Calculated properties

* WCrO<sub>4</sub> (Cmmm), +0.5% uniaxial strain along [001]: PBE V/N 11 Å³ per atom
* Hf<sub>2</sub>Ti<sub>2</sub>N<sub>3</sub> (R3m): LDA computed E<sub>g</sub> 0.0 eV
* MgCuPBr (R3m): LDA V/N 19 Å³ per atom
* SiGe3C4 (P-43m), -1.5% biaxial strain in the (111) plane: GFN1-xTB (tight binding) ΔE vs. the undeformed cell 7.127 meV per atom, average in-plane normal stress (+ tensile, − compressive) -6.479 GPa
* Li<sub>2</sub>CoCl<sub>4</sub> (Cmmm), +1.6% uniaxial strain along [100]: PBEsol largest on-site spin moment 2.475 μ_B, ΔE vs. the undeformed cell 0.411 meV per atom, uniaxial tensile stress (negative in compression) 0.547 GPa; vs measured: unstrained Li2CoCl4 (low temperature orthorhombic, Cmmm): ordered moment 2.19 μB (for Co, 3.5 K, neutron powder diffraction)
* Co<sub>2</sub>NiSi<sub>6</sub> (I4/mmm), +1% uniaxial strain along [110]: PET-OMAD-S (machine-learned potential) V/N 13 Å³ per atom
* SnGe<sub>3</sub>Si<sub>2</sub>N<sub>8</sub> (Pm): r2SCAN+rVV10 (remark: doubtful: it includes the strain energy of another functional's geometry) E<sub>form</sub> -0.5 eV per atom
* InGa<sub>2</sub>N<sub>3</sub> (P3m1), +6.75% shear strain between [11-20] and [0001]: HSE06@PBE computed E<sub>g</sub> (direct) 1.307 eV
* κ-Co3AlC (Pm-3m), on the lattice of Co3ZnC: PBEsol largest on-site spin moment 0.000 μ_B
* SnSSe, sheet: PBE a 3.783 Å, avg. NN distance r<sub>NN</sub> 2.656 Å, geometric thickness (center to center of the outermost atoms) 3.074 Å
* Na<sub>2</sub>H<sub>4</sub>NiSe<sub>2</sub>O<sub>10</sub> (P-1), +2% biaxial strain in the (100) plane, other dimensions held: r2SCAN0 magnetic moment 0.1 μ_B/atom
* GeSi<sub>5</sub>N<sub>8</sub> (Pm), -2.4% biaxial strain in the (001) plane, other dimensions held: HSE06@PBE computed E<sub>g</sub> 5.8 eV
* HfZr3O8 (P-4m2), +1.6% biaxial strain in the (001) plane, other dimensions held: PBE (remark: doubtful) hole eff. mass (directional harmonic avg.) 1.464 m_e
* MgZn<sub>3</sub>O<sub>4</sub> (Pm): GLLB-SC hole eff. mass (directional harmonic avg.) 0.937 m_e
* Al<sub>3</sub>N<sub>2</sub>As (P3m1): PBE E<sub>form</sub> -0.7 eV per atom
* BSb, sheet: PET-OMat-S (machine-learned potential) E<sub>form</sub> 0.9 eV per atom
* Ge (Ia-3): r²SCAN (remark: doubtful: it includes the strain energy of another functional's geometry) total-energy difference E − E_Cmcm 60.97 meV per atom
* orthorhombic LaInO<sub>3</sub> (Pnma): PBE V/N 14 Å³ per atom; vs measured: volume 13.97 Å³/atom (295 K, diffraction)
* B1 PbTe, -1% biaxial strain in the (001) plane: LDA ΔE vs. the undeformed cell 2.992 meV per atom, average in-plane normal stress (+ tensile, − compressive) -1.531 GPa
* Ga<sub>2</sub>Al<sub>2</sub>BP<sub>5</sub> (R3m), -1.5% uniaxial strain along [11-20]: GFN1-xTB (tight binding) V/N 20 Å³ per atom
* SnGeSi<sub>2</sub>O<sub>8</sub> (Pm), -2.25% biaxial strain in the (100) plane, other dimensions held: rigid-ion Morse (force field) ΔE vs. the undeformed cell 20.25 meV per atom, average in-plane normal stress (+ tensile, − compressive) -16.06 GPa
* Sn<sub>2</sub>SSe<sub>3</sub> (P3m1), -2.25% biaxial strain in the (0001) plane, other dimensions held: PBE+D3(BJ) average electron effective mass 0.27 m_e
* TaW<sub>3</sub>Ag (Cm), at 7.5 GPa: r²SCAN electronic density of states near the Fermi level (within about 0.2 eV) 0.596 states/eV per atom
* TaNb<sub>3</sub>As<sub>2</sub>P<sub>2</sub> (Cm), -2.4% uniaxial strain along [010], other dimensions held: PET-OMat-S (machine-learned potential) minimum optical phonon frequency ω<sub>min</sub> at the Γ point (imaginary modes negative) 121.3 cm^-1